Simulation summary

According to rVV10, Zn₂SnMgO₄ [Pmm2] has a cell volume per atom of 14.4 A^3/atom.
According to BEEF-vdW, ZnBeGe₂N₄ [I-4] (under 1.5 GPa pressure) has a cell volume per atom of 10.5 A^3/atom.
At the PET-OMat-S (machine-learned potential) level, CsRb3S2 [P-4m2] shows a cell volume per atom of 41.8 A^3/atom.
At the r2SCAN+D3(BJ) level, Ga₄HgP₄Se [R3m] (biaxially strained by +1.5% in the (0001) plane) shows a cell volume per atom of 21.9 A^3/atom.
At the SevenNet-l3i5 (machine-learned potential) level, L12 Co₃Ta [Pm-3m] shows a cell volume per atom of 12.1 A^3/atom. Experimentally, it has a volume of 12.36 Å³/atom (diffraction).
At the HSE level, CsHSe [P2₁/m] shows a cell volume per atom of 35.1 A^3/atom.
According to HSE, FeLaRa₂O₆ [Fm-3m] (remark: not the ground state) has a cell volume per atom of 15.1 A^3/atom.
At the r²SCAN level, YGa3Al2 [P-3m1] shows a cell volume per atom of 18.5 A^3/atom.